Task: estimate the HSEsol result for Hf2ZrSnS8 (space group P-42m) (at 5 GPa).
Answer: calculated bandgap 1.53 eV

Task: estimate the DFT (LDA) result for Ge5C3 (space group #215).
Answer: GH 113.7 GPa, Young's modulus (Voigt–Reuss–Hill average) 271.0 GPa, elastic stiffness constant C11 262.0 GPa, elastic stiffness constant C12 88.64 GPa and elastic stiffness constant C44 136.4 GPa

When PbSnO3 (Fd-3m) at ambient pressure is measured, the band gap is 2.8 eV (powder, UV-vis diffuse reflectance).
Q: What does MS2 give for cubic perovskite PbSnO3 (space group #221) (at 6 GPa)?
A: The calculated minimum direct band gap is 3.089 eV.

Task: estimate the DFT-PBE result for MgHgAsBr (space group #156).
Answer: mean atomic volume 31.8 Å³ per atom

Task: estimate the optB88-vdW result for WC-type MoN (space group #187).
Answer: density of states N(E) averaged over approximately EF ± 0.2 eV 0.572 states/eV per atom and E − E(NiAs-type) 83.71 meV atom⁻¹

Q: What does WC give for ordered RuSn0.25Si0.75 (space group #146) (remark: doubtful: the gap is so narrow that the bands may be crossed or inverted)?
A: The calculated minimum direct band gap is 0.165 eV.

Q: What does DFT-PBE give for Pb3HgTe4 (space group #160) (remark: doubtful: the gap is so narrow that the bands may be inverted)?
A: The conduction-band effective mass is 0.10 m_e.

Q: What does DFT-PBEsol give for MnPtCoNi5 (space group #47)?
A: The density of states N(E) averaged over approximately EF ± 0.2 eV is 1.335 states/eV per atom, the spin polarization near EF is -31.66 % and the largest atomic spin magnetic moment is 3.106 μ_B.